r2SCAN meta-GGA run on chalcopyrite ZnGeAs2 [I-42d] finished: unit cell dimension a = 5.673 Å, c-axis length = 11.20 Å, mass density = 5.304 g/cc, average nearest-neighbor distance = 2.444 Å; vs experimental value: a = 5.672, c = 11.153 Å (chalcopyrite, 298 K), density 5.26 g/cm³ (298 K, pycnometry)
r2SCAN meta-GGA run on FePd2Rh [I-4m2], under 4 GPa finished: unit cell dimension a = 3.846 Å, c-axis length = 7.501 Å, mass density = 11.12 g/cc, average nearest-neighbor distance = 2.686 Å, mean Pd-site bond distance (CN = 12) = 2.697 Å
r2SCAN meta-GGA run on CrMoV2 [Immm] finished: unit cell dimension a = 4.209 Å, b = 4.223 Å, c-axis length = 5.962 Å, mass density = 7.832 g/cc, average nearest-neighbor distance = 2.578 Å, mean nearest-neighbour (NN) distance of chromium for a coordination number of 8 = 2.581 Å
r2SCAN meta-GGA run on NbSnZr [I4/mmm], (110) plane strained biaxially by +2% finished: unit cell dimension a = 4.071 Å, c-axis length = 15.88 Å, mass density = 7.645 g/cc, average nearest-neighbor distance = 2.883 Å, min. Sn–1NN distance = 2.905 Å, largest Sn–ligand distance in the first coordination shell = 3.018 Å
r2SCAN meta-GGA run on AlHfZr [P6_3/mmc] finished: unit cell dimension a = 4.857 Å, c-axis length = 5.917 Å, mass density = 8.152 g/cc, average nearest-neighbor distance = 2.855 Å
r2SCAN meta-GGA run on InGa5Bi6 [P3m1], -2% biaxial strain in the (0001) plane finished: unit cell dimension a = 4.460 Å, c-axis length = 22.48 Å, mass density = 7.363 g/cc, average nearest-neighbor distance = 2.746 Å, min. Bi–1NN distance = 2.737 Å, largest Bi–ligand distance in the first coordination shell = 2.907 Å
rVV10 run on ordered Sn0.6Ge0.4Se2 [P-3m1] finished: unit cell dimension a = 3.906 Å, mass density = 5.625 g/cc, average nearest-neighbor distance = 2.747 Å
HSE06 hybrid DFT run on AlAs3Ga4N2 [C2], under 8 GPa finished: unit cell dimension a = 11.10 Å, b = 5.073 Å, c-axis length = 7.946 Å, mass density = 5.759 g/cc, average nearest-neighbor distance = 2.067 Å, min. Ga–1NN distance = 1.952 Å
r2SCAN meta-GGA run on Mg3In2O6 [R3m] finished: unit cell dimension a = 3.428 Å, c-axis length = 41.32 Å, mass density = 4.722 g/cc, average nearest-neighbor distance = 2.001 Å
DFT (PBEsol) run on diiron silicide [P-3m1] finished: unit cell dimension a = 3.883 Å, c-axis length = 4.776 Å, mass density = 7.443 g/cc, average nearest-neighbor distance = 2.358 Å, min. Si–1NN distance = 2.344 Å, largest Si–ligand distance in the first coordination shell = 2.401 Å; vs experimental value: a = 3.978, c = 5.069 Å (single crystal, single-crystal X-ray diffraction); Fe2Si (phase not stated): density 7 g/cm³
r2SCAN meta-GGA run on ordered Cd0.5Zn0.5S0.75Te0.25 [Amm2], under 4 GPa finished: unit cell dimension a = 3.977 Å, b = 8.076 Å, c-axis length = 11.52 Å, mass density = 5.199 g/cc, average nearest-neighbor distance = 2.401 Å, mean Cd-site bond distance (CN = 4) = 2.561 Å
r2SCAN meta-GGA run on In5As4Sb [I-4m2], +1.6% uniaxial strain along [001] finished: unit cell dimension a = 4.366 Å, c-axis length = 31.41 Å, mass density = 5.522 g/cc, average nearest-neighbor distance = 2.677 Å, min. Sb–1NN distance = 2.796 Å, largest Sb–ligand distance in the first coordination shell = 2.796 Å
r2SCAN meta-GGA run on ordered In0.4Ga0.4Al0.2P [R3m] finished: unit cell dimension a = 3.985 Å, c-axis length = 48.98 Å, mass density = 4.074 g/cc, average nearest-neighbor distance = 2.397 Å
HSE06 hybrid DFT run on ordered Cd0.5Zn0.5S0.25Se0.75 [P3m1] finished: unit cell dimension a = 4.133 Å, c-axis length = 13.61 Å, mass density = 5.152 g/cc, average nearest-neighbor distance = 2.489 Å
r2SCAN meta-GGA run on Hg2SeTe [P3m1], at 0.5 GPa finished: unit cell dimension a = 4.492 Å, c-axis length = 22.08 Å, mass density = 7.846 g/cc, average nearest-neighbor distance = 2.733 Å, mean Hg-site bond distance (CN = 4) = 2.756 Å
r2SCAN meta-GGA run on VRh3 [Pm-3m] finished: unit cell dimension a = 3.774 Å, mass density = 11.11 g/cc, average nearest-neighbor distance = 2.668 Å; vs experimental value: a = 3.795 Å (L1_2)
HSE06 hybrid DFT run on Mg3Cd3Se5Te [P3m1], -2.4% uniaxial strain along [0001] finished: unit cell dimension a = 4.372 Å, c-axis length = 20.59 Å, mass density = 4.543 g/cc, average nearest-neighbor distance = 2.611 Å, min. Se–1NN distance = 2.560 Å, largest Se–ligand distance in the first coordination shell = 2.655 Å
r2SCAN meta-GGA run on Sc3Rh2In3 [P-62m] finished: unit cell dimension a = 7.460 Å, c-axis length = 3.270 Å, mass density = 7.221 g/cc, average nearest-neighbor distance = 2.824 Å
r2SCAN meta-GGA run on Nb2Pd [P4/nmm], under 2 GPa finished: unit cell dimension a = 3.289 Å, c-axis length = 9.332 Å, mass density = 9.614 g/cc, average nearest-neighbor distance = 2.744 Å, mean Nb-site bond distance (CN = 8) = 2.819 Å
DFT (PBEsol) run on BaCaFeO5Sr [Imm2], under 8 GPa finished: unit cell dimension a = 3.657 Å, b = 5.670 Å, c-axis length = 10.99 Å, mass density = 5.841 g/cc, average nearest-neighbor distance = 2.073 Å, min. Ba–1NN distance = 2.726 Å
r2SCAN meta-GGA run on C4SiTaV2 [P3m1] finished: unit cell dimension a = 3.188 Å, c-axis length = 10.68 Å, mass density = 6.339 g/cc, average nearest-neighbor distance = 1.947 Å, min. C–1NN distance = 1.915 Å, largest C–ligand distance in the first coordination shell = 2.061 Å
r2SCAN meta-GGA run on SiSn [Pmma], +1.2% biaxial strain in the (001) plane finished: unit cell dimension a = 4.235 Å, b = 4.310 Å, c-axis length = 5.990 Å, mass density = 4.459 g/cc, average nearest-neighbor distance = 2.535 Å, min. Si–1NN distance = 2.458 Å
r2SCAN meta-GGA run on As2BaMg2O8 [R-3] finished: unit cell dimension a = 5.004 Å, c-axis length = 23.41 Å, mass density = 4.551 g/cc, average nearest-neighbor distance = 1.840 Å
HSE06 hybrid DFT run on BrCl5CsGeTl [Imm2] finished: unit cell dimension a = 7.200 Å, b = 7.509 Å, c-axis length = 10.38 Å, mass density = 3.948 g/cc, average nearest-neighbor distance = 2.598 Å
r2SCAN meta-GGA run on InNi6Sn [P-6m2] finished: unit cell dimension a = 5.263 Å, c-axis length = 4.189 Å, mass density = 9.677 g/cc, average nearest-neighbor distance = 2.528 Å
r2SCAN meta-GGA run on K2ScSbTe3S [Pm] finished: unit cell dimension a = 7.590 Å, b = 4.234 Å, c-axis length = 8.325 Å, mass density = 4.271 g/cc, average nearest-neighbor distance = 2.951 Å, lattice angle β of the conventional cell = 106.5 deg
r2SCAN+D3(BJ) run on Ca3S4Sb2Te2 [R-3m] finished: unit cell dimension a = 4.076 Å, c-axis length = 59.91 Å, mass density = 4.318 g/cc, average nearest-neighbor distance = 2.879 Å, min. Ca–1NN distance = 2.837 Å, largest Ca–ligand distance in the first coordination shell = 2.853 Å
r2SCAN meta-GGA run on AlCNbTi [P-6m2] finished: unit cell dimension a = 3.067 Å, c-axis length = 13.89 Å, mass density = 5.274 g/cc, average nearest-neighbor distance = 2.316 Å, min. NN distance for Al = 2.871 Å
r2SCAN meta-GGA run on Zr2Ti3VO2 [Imm2], -1.2% uniaxial strain along [010] finished: unit cell dimension a = 4.640 Å, b = 5.894 Å, c-axis length = 8.354 Å, mass density = 5.945 g/cc, average nearest-neighbor distance = 2.129 Å, min. Zr–1NN distance = 2.320 Å
r2SCAN+D3(BJ) run on ordered TiNbSe0.5S0.5 [Imma] finished: unit cell dimension a = 4.698 Å, b = 4.706 Å, c-axis length = 19.02 Å, mass density = 6.203 g/cc, average nearest-neighbor distance = 2.565 Å, min. Nb–1NN distance = 2.578 Å
r2SCAN meta-GGA run on MgZn2S3 [P3m1] finished: unit cell dimension a = 3.868 Å, c-axis length = 9.505 Å, mass density = 3.389 g/cc, average nearest-neighbor distance = 2.348 Å, min. Mg–1NN distance = 2.399 Å, largest Mg–ligand distance in the first coordination shell = 2.449 Å
HSE06 hybrid DFT run on CHf2N4 [P-3m1], +1% [0001] uniaxial strain finished: unit cell dimension a = 3.494 Å, c-axis length = 8.078 Å, mass density = 8.262 g/cc, average nearest-neighbor distance = 1.709 Å, min. C–1NN distance = 1.225 Å, largest C–ligand distance in the first coordination shell = 1.225 Å